We ran DFT (PBEsol) on I$_{3}$O$_{9}$Sc [#173] and found that its lowest ω$_{opt}$(Γ) (< 0 if imaginary) is 51.46 cm-1, its ⟨ε$_{∞}$⟩ is 4.331, its direction-averaged n(0) is 2.081 and its birefringence (n$_{e}$ − n$_{o}$) is -0.150. In experiments on it, the size of the birefringence is 0.219 (at 546 nm). We ran DFT (PBEsol) on rhombohedral Al4C3 [R-3m] (+1.5% biaxial strain in the (0001) plane) and found that its lowest ω$_{opt}$(Γ) (< 0 if imaginary) is 169.2 cm-1, its ⟨ε$_{∞}$⟩ is 8.230 and its direction-averaged n(0) is 2.869. Measurements on unstrained Al4C3 (R-3m) find a refractive index of 2.7 (at 589 nm, single value). We ran MACE-MPA-0 (machine-learned potential) on AgO$_{2}$Sc [#156] and found that its lowest ω$_{opt}$(Γ) (< 0 if imaginary) is 46.99 cm-1. We ran GFN1-xTB (tight binding) on TiO2 [P3221] (+1.6% biaxial strain in the (0001) plane) and found that its lowest ω$_{opt}$(Γ) (< 0 if imaginary) is 49.86 cm-1.